Computed values

GGA-PBEsol predicts that Nb₅Mo in P4/mmm has a lowest zone-center optical phonon frequency (negative if imaginary) of 57.08 cm⁻¹, a phonon-induced electrical resistivity parallel to the basal plane at 300 K of 13.32 μΩ-cm, a phonon-limited resistivity along the c axis at 300 K of 16.17 μΩ-cm, a λ of 0.830 and an electron mean free path at 300 K of 4.235 nm.
r2SCAN meta-GGA gives HfZr2N in Immm a lowest zone-center optical phonon frequency (negative if imaginary) of 122.5 cm⁻¹.
Stillinger-Weber (force field) gives Cd3Zn2Se3STe in Cm (+2% uniaxial strain along [010]) a lowest zone-center optical phonon frequency (negative if imaginary) of 60.26 cm⁻¹.
r2SCAN meta-GGA gives Zr2PtAl3 in P3m1 a lowest zone-center optical phonon frequency (negative if imaginary) of 24.36 cm⁻¹.
PET-OMat-S (machine-learned potential) gives Hf₃Zn₂In in P4/mmm a lowest zone-center optical phonon frequency (negative if imaginary) of 61.26 cm⁻¹.
GGA-PBEsol gives CdSnGeZnO₄ in Pm (+4.5% shear strain between [010] and [001]) a lowest zone-center optical phonon frequency (negative if imaginary) of 62.04 cm⁻¹.
MACE-MPA-0 (machine-learned potential) predicts that TiTaMnPt in F-43m has a lowest zone-center optical phonon frequency (negative if imaginary) of 127.1 cm⁻¹.
GGA-PBEsol gives GaSb4P2As3 in Imm2 a lowest zone-center optical phonon frequency (negative if imaginary) of -32.54 cm⁻¹.
rVV10 gives 3R graphite (carbon) (+1% uniaxial strain along [11-20]) a lowest zone-center optical phonon frequency (negative if imaginary) of 860.2 cm⁻¹.
GGA-PBEsol gives IrPt₄ in I4/m (-1% uniaxial strain along [110]) a lowest zone-center optical phonon frequency (negative if imaginary) of 105.5 cm⁻¹.
rVV10 predicts that BeHg₃S₄ in I4̄2m has a lowest zone-center optical phonon frequency (negative if imaginary) of 25.09 cm⁻¹.
PET-OMat-S+D3(BJ) (machine-learned potential) predicts that Al₃PAs₂ in Pmm2 has a lowest zone-center optical phonon frequency (negative if imaginary) of 67.50 cm⁻¹, a lattice thermal conductivity at 300 K, averaged over x, y and z of 38.65 W/mK and a mean κ_lat of the monoisotopic crystal at T = 300 K of 38.65 W/mK.
In the lab, GaAl2N3 (alloy, P63mc) shows a refractive index of 2.211 (film, along c, prism coupling at 632.8 nm). GGA-PBEsol gives GaAl₂N₃ in Imm2 (at 5 GPa) a lowest zone-center optical phonon frequency (negative if imaginary) of 210.6 cm⁻¹, an ε∞ (isotropic average) of 4.947 and a static refractive index n(0) averaged over directions of 2.224.
PET-OMat-S (machine-learned potential) gives ordered Ba₀.₅Sr₀.₅Si₂ in Immm a lowest zone-center optical phonon frequency (negative if imaginary) of -44.77 cm⁻¹.
r2SCAN meta-GGA predicts that Li₃MoO₃F₃ in R3 (at 1.5 GPa) has a lowest zone-center optical phonon frequency (negative if imaginary) of 169.1 cm⁻¹, an ε∞ (isotropic average) of 2.878, a static refractive index n(0) averaged over directions of 1.696 and a birefringence Δn (ne − no) of -0.137.
DFT-LDA predicts that BaMoO4 in Cmcm has a lowest zone-center optical phonon frequency (negative if imaginary) of 17.34 cm⁻¹.